First-principles data

With DFT-r2SCAN, we obtain for C6 Sn4 Ta3 Ti6 (space group R-3m, No. 166) an average volume per atom of 14.1 Å^3/atom. With DFT-r2SCAN, we obtain for B16 La15 Pt44 (space group I4/mmm, No. 139) an average volume per atom of 16.7 Å^3/atom. With r2SCAN+rVV10, we obtain for Sb2 Zn1 Zr5 (space group C2, No. 5) an average volume per atom of 21.2 Å^3/atom. With DFT-PBEsol, we obtain for Mg2MnTiN4 (space group P2/m) an average volume per atom of 9.3 Å^3/atom. Calculations on C6 Hf2 Mo3 Ti1 (space group P6<sub>3</sub>/mcm, No. 193) with DFT-r2SCAN yield an average volume per atom of 10.8 Å^3/atom. Calculations on ordered CdSe<sub>0.25</sub>S<sub>0.75</sub> (space group Pm-3m, No. 221) with r2SCAN+rVV10 yield an average volume per atom of 20.7 Å^3/atom. With DFT-r2SCAN, we obtain for Al1 Co1 Lu1 (space group Pnma, No. 62) an average volume per atom of 16.9 Å^3/atom. With r2SCAN+rVV10, we obtain for AgAlS2 (space group Pna21) an average volume per atom of 21.0 Å^3/atom. As measured, AgAlS2 (P3m1) has a volume of 18.14 Å³/atom (diffraction). With DFT-r2SCAN, we obtain for Cu3 O4 (space group C2/m, No. 12) an average volume per atom of 10.4 Å^3/atom. Calculations on Sr4GeTe2 (space group Pnma) (no spin) with r2SCAN+rVV10 yield an average volume per atom of 36.5 Å^3/atom. Calculations on Ca1 Cu2 O4 (space group Ccce, No. 68) with DFT-r2SCAN yield an average volume per atom of 12.6 Å^3/atom. Calculations on Mo5 N29 Ti25 (space group P4, No. 75) with DFT-r2SCAN yield an average volume per atom of 9.7 Å^3/atom. With DFT-r2SCAN, we obtain for Al3 Cs6 F14 H4 Rb3 (space group Immm, No. 71) an average volume per atom of 18.4 Å^3/atom. With PBE0, we obtain for Au4 Be2 F3 H3 O8 (space group P2<sub>1</sub>/m, No. 11) an average volume per atom of 11.0 Å^3/atom. Calculations on Ta5CuAu4 (space group Cmmm) with DFT-PBEsol yield an average volume per atom of 16.7 Å^3/atom. Calculations on B24 Ba70 O72 P23 Rb3 (space group P-3m1, No. 164) with DFT-r2SCAN yield an average volume per atom of 22.7 Å^3/atom. With r2SCAN+rVV10, we obtain for NaLiAl3SbTe4 (space group Imm2) an average volume per atom of 31.1 Å^3/atom. With r2SCAN+rVV10, we obtain for ordered Sc<sub>0.25</sub>Al<sub>0.75</sub>N (space group Cm, No. 8) an average volume per atom of 11.3 Å^3/atom. Calculations on SrPtSb (space group P-6m2) with r2SCAN+rVV10 yield an average volume per atom of 26.5 Å^3/atom. Calculations on Bi16 Hg1 O56 Zr15 (space group P1, No. 1) with DFT-r2SCAN yield an average volume per atom of 14.8 Å^3/atom. With DFT-r2SCAN, we obtain for Al2 Cu1 Li1 O4 (space group P-3m1, No. 164) an average volume per atom of 8.9 Å^3/atom. Calculations on Cs1 Ga3 Te4 (space group P2/m, No. 10) with r2SCAN+rVV10 yield an average volume per atom of 35.3 Å^3/atom. Calculations on Ta7N9 (space group P321) with DFT-r2SCAN yield an average volume per atom of 11.2 Å^3/atom. With DFT-r2SCAN, we obtain for Cs2NaYI6 (space group P21/c) an average volume per atom of 45.8 Å^3/atom. With DFT-r2SCAN, we obtain for K3NaIr8Zn4Ge8 (space group P4mm) an average volume per atom of 19.8 Å^3/atom. With DFT-r2SCAN, we obtain for La2Tm3Ru2 (space group I4/mmm) an average volume per atom of 25.5 Å^3/atom. Calculations on Ag2 I19 Ir1 O14 Y14 (space group P-1, No. 2) with DFT-r2SCAN yield an average volume per atom of 26.7 Å^3/atom. Calculations on ordered Ge<sub>0.5</sub>Si<sub>0.5</sub>O<sub>2</sub> (space group C222<sub>1</sub>, No. 20) with r2SCANh yield an average volume per atom of 14.4 Å^3/atom. Calculations on silica (space group I-42d, No. 122) with DFT-r2SCAN yield an average volume per atom of 14.9 Å^3/atom. Experimentally, SiO2 (P3121) has a volume of 12.58 Å³/atom (diffraction). Calculations on K6Li5TlBa5Zn6GeF36 (space group Cm) with DFT-r2SCAN yield an average volume per atom of 13.5 Å^3/atom. With DFT-r2SCAN, we obtain for Ge1 Nd1 O8 Ta1 Th1 (space group C2, No. 5) an average volume per atom of 13.1 Å^3/atom. Calculations on Al3 Hf9 Li3 Ni3 Pd5 Pt1 Sn6 (space group Cm, No. 8) with DFT-r2SCAN yield an average volume per atom of 18.2 Å^3/atom.